First-principles data

| formula | space group | case | functional | remark | result | experiment |
|---|---|---|---|---|---|---|
| Y₃InAs₂Te₂ | #156 | - | r2SCAN | - | mass density 5.66 g/cm³; E_compound − E_competing phases 36 meV atom⁻¹; cohesive energy per atom 4.59 eV per atom; D(EF) 0.09 per eV per atom | - |
| (110) GeP₂N₄ surface | #33 | - | r²SCAN+rVV10 | - | ionisation energy 6.0 eV | - |
| PbTi₁₅O₃₂ | #115 | - | r2SCAN | - | B0 190 GPa | - |
| BaAc2SbTe2 | P-3m1 | - | r²SCAN+rVV10 | - | B0 46 GPa | - |
| Cu₂Si₂O₅ | #41 | - | r²SCAN+U+rVV10 | - | mass density 3.61 g/cm³; E_compound − E_competing phases 89 meV atom⁻¹ | - |
| LiAlSi₂As₄ | #82 | - | HSE06 | - | calculated band gap 1.8 eV | - |
| Zr₅Ge₃ | #140 | - | r2SCAN | - | magnetic moment 0.0 Bohr magnetons per atom | - |
| CuSi₂O₅ | #14 | - | r²SCAN+U+rVV10 | - | mass density 3.46 g/cm³; E_compound − E_competing phases 27 meV atom⁻¹ | - |
| ordered Sr₀.₅Ca₀.₅F₂ | #123 | - | r2SCAN | - | volume per atom 15 Å³/atom | - |
| KNbO₂ | #166 | - | r2SCAN | - | volume per atom 13 Å³/atom | - |
| W₃B₂C₂ | #194 | - | r2SCAN | - | B0 368 GPa | - |
| LiZnGa₃As₄ | #111 | - | HSEsol | - | volume per atom 20 Å³/atom | - |
| TaBO4 | I41/amd | - | HSE06 | - | volume per atom 9 Å³/atom | volume 8.82 Å³/atom (diffraction) |
| CoZr₁₆Br₃₁ | #160 | - | r²SCAN+rVV10 | - | mass density 5.58 g/cm³; E_compound − E_competing phases 63 meV atom⁻¹; cohesive energy per atom 4.47 eV per atom | - |
| FeNiB | Fmmm | - | r2SCAN | - | heat of formation -0.2 eV per atom | - |
| K₂LaSb₃O₁₀ | #34 | - | HSE06 | - | calculated band gap 2.5 eV | - |
| Y6SiTe7 | P-1 | (120) surface | r2SCAN | on (120), next to Si and Y | dissociative adsorption barrier of gas-phase H₂ (r2SCAN) 0.59 eV; DFT-r2SCAN reaction barrier for H₂ dissociation from the adsorbed molecular precursor 0.78 eV; r²SCAN transition state energy for dissociative chemisorption of H₂ 0.59 eV; E_ads(dissociated H₂, adjacent fragments, r2SCAN) 0.54 eV | - |
| YInAl₂O₆ | #26 | - | DD-RSH-CAM with spin-orbit coupling | - | calculated DD-RSH-CAM minimum direct gap minus fundamental gap 0.07 eV | - |
| Sc₃GaO₆ | #206 | - | TASK | - | calculated band gap 4.3 eV | - |
| Ba₂GaGeN | #11 | - | r²SCAN+rVV10 | - | rigidity modulus 26 GPa; modulus of elasticity in tension 65 GPa | - |
| Ti₃O₃N₂ | #15 | - | HSE06 | - | heat of formation -2.4 eV per atom | - |
| Tb6Pt4Sn3 | I4/mcm | - | r2SCAN | 4f moments left out | unsigned degree of spin polarisation at EF 6 % | - |
| Zr₈Pb₅C₆ | #187 | - | r2SCAN | - | heat of formation -0.8 eV per atom | - |
| TaAsO4 | Pna21 | - | DD-RSH-CAM with spin-orbit coupling | - | calculated band gap 5.4 eV | - |
| LaTaNi₂Si₂ | #194 | - | r2SCAN | - | volume per atom 17 Å³/atom | - |
| (100) Sc₁₅VRu₈Pt₈ surface | #216 | - | r2SCAN | - | specific surface energy 2.2 J/m2 | - |
| NH₄Tl₃Ge₄Cl₁₂ | #1 | - | HSE06 | - | calculated band gap 3.5 eV | - |
| (100) Cs₂Hg₂I₄Br₂·H₂O surface | #7 | - | r²SCAN+rVV10 | - | specific surface energy 0.2 J/m2 | - |
| Na8Mg9Al6SiP16 | P1 | - | the study of doping limits (r²SCAN, against HSE06's band edges) | - | p-type Fermi level limit above Ev 0.92 eV; CBM energy minus n-type Fermi-level pinning energy 0.98 eV; min(n-type doping limit below CBM, p-type doping limit above VBM) 0.92 eV | - |
| (011) HfNbO₄ surface | #18 | slab: large | RPBE | - | ΔE_H (RPBE) -0.08 eV; ΔE_N (RPBE) 0.07 eV; DFT-RPBE ΔΔE_ads(H − N) -0.15 eV | - |
| Sb2SeS2 | C2/m | (201) surface | r²SCAN+rVV10 | - | specific surface energy 0.2 J/m2 | - |
| Ba₂AgInTe₄ | #121 | - | r²SCAN+rVV10 | - | rigidity modulus 22 GPa; modulus of elasticity in tension 56 GPa | - |